Calculated properties

CaAuAs (space group P-6m2, hexagonal), +3% uniaxial deformation along [1-100] by optB88-vdW => cell volume per atom 23 Å³/atom
LaZnGa (space group Imm2, orthorhombic) by PBEsol => cell volume per atom 22 Å³/atom
Nb2In (space group I4/mmm, tetragonal) by PBEsol+SOC => cell volume per atom 19 Å³/atom
NaInSe2 (space group C2, monoclinic) by PET-MAD-S 1.6 (machine-learned potential) => cell volume per atom 26 Å³/atom [experiment: NaInSe2 (R-3m): volume 23.79 Å³/atom (diffraction)]
Ca3N2 (space group P-3m1), +1.2% biaxial strain in the (10-10) plane by SOGGA => cell volume per atom 17 Å³/atom
MgWO4 (space group Cmcm, orthorhombic) by vdW-DF-cx => cell volume per atom 13 Å³/atom [experiment: MgWO4 (P2/c): volume 10.98 Å³/atom (diffraction)]
Mg2Hf2AsP3 (space group Pm), at 3 GPa by r2SCAN => cell volume per atom 19 Å³/atom
NaTlO (space group R-3m, rhombohedral) by r2SCAN+D3(BJ) => cell volume per atom 18 Å³/atom